At the r2SCAN+rVV10 level, ScAuTe3 in Pnma shows a cell volume per atom of 29.8 Å³/atom.
At the r2SCAN level, VMg4O5 in I4/m shows a cell volume per atom of 9.5 Å³/atom.
According to r2SCAN+U+rVV10, MoOsScZnBa4O12 in P63mc has a cell volume per atom of 13.7 Å³/atom.
At the r2SCAN level, Ti7Ru6Os3Sb4 in R3m shows a cell volume per atom of 16.2 Å³/atom.
According to r2SCAN, NbCu3S4 in I-4 has a cell volume per atom of 20.1 Å³/atom. When NbCu3S4 (P-43m) is measured, the volume is 20.80 Å³/atom (294 K, diffraction).
At the r2SCAN level, RuBiSiO5 in C2/c shows a cell volume per atom of 12.0 Å³/atom.
According to r2SCAN, Au4MoO4 in P21/c has a cell volume per atom of 14.8 Å³/atom.
According to r2SCAN, Fe2YGeC in Cmcm (spin polarization neglected) has a cell volume per atom of 13.5 Å³/atom.
According to r2SCAN, RuSb in Pnma has a cell volume per atom of 18.5 Å³/atom. Experiment gives RuSb (Pnma) a volume of 18.15 Å³/atom (diffraction).
According to r2SCAN, SnCa4O5 in P21/m has a cell volume per atom of 15.1 Å³/atom.
At the r2SCAN level, FeYSr3N4 in P21 shows a cell volume per atom of 18.2 Å³/atom.
At the r2SCAN level, Sr3LaScN4 in C2/c shows a cell volume per atom of 19.4 Å³/atom.
According to r2SCAN, RuAu2O5 in P21/c has a cell volume per atom of 12.2 Å³/atom.
According to r2SCAN, Ru2ZrO5 in Pmn21 has a cell volume per atom of 11.5 Å³/atom.
According to r2SCAN+rVV10, In2Ge2Te5 in Pm has a cell volume per atom of 36.3 Å³/atom.
According to HSE06+D3, CuAg3TeS in P21/m has a cell volume per atom of 19.0 Å³/atom.
At the r2SCAN level, Tl5Au2Tc in P21/m shows a cell volume per atom of 25.7 Å³/atom.
At the r2SCAN level, Sn2ZnAu2Cu2Ni2Ba in Immm shows a cell volume per atom of 19.0 Å³/atom.
According to r2SCAN+rVV10, TiPdS2 in P-1 has a cell volume per atom of 17.3 Å³/atom.
According to r2SCAN, MoZr3N6 in Pmn21 has a cell volume per atom of 10.8 Å³/atom.
According to r2SCAN, AuGa3O6 in P21/m has a cell volume per atom of 12.2 Å³/atom.
According to r2SCAN+rVV10, Hg2ICl in P-421m has a cell volume per atom of 32.5 Å³/atom.
At the r2SCAN level, ReMn3N4 in I222 shows a cell volume per atom of 12.0 Å³/atom.
According to r2SCAN+rVV10, InLiTe2 in P-4m2 has a cell volume per atom of 32.4 Å³/atom.
According to r2SCAN+U, δ-Ga2O3 has a cell volume per atom of 9.9 Å³/atom. In the lab, Ga2O3 (C2/m) shows a volume of 10.44 Å³/atom (273 K, diffraction).
According to r2SCAN, ReSi2O6 in P-31m has a cell volume per atom of 8.9 Å³/atom.
At the r2SCAN+U level, MnHgCu3SbO6 in P1 shows a cell volume per atom of 13.4 Å³/atom.
At the r2SCAN level, GaHfN2 in P63/mmc shows a cell volume per atom of 15.4 Å³/atom.
At the r2SCAN level, CaBi2ZrS6 in P-3m1 shows a cell volume per atom of 25.8 Å³/atom.
According to r2SCAN+U, FeCoNiCuO4 in P21/m has a cell volume per atom of 10.4 Å³/atom.
According to r2SCAN, Y2Sr3P4 in Pmc21 has a cell volume per atom of 27.0 Å³/atom.
At the r2SCAN level, rock-salt ScS in Fm-3m shows a cell volume per atom of 17.7 Å³/atom. When it is measured, the volume is 17.23 Å³/atom (diffraction).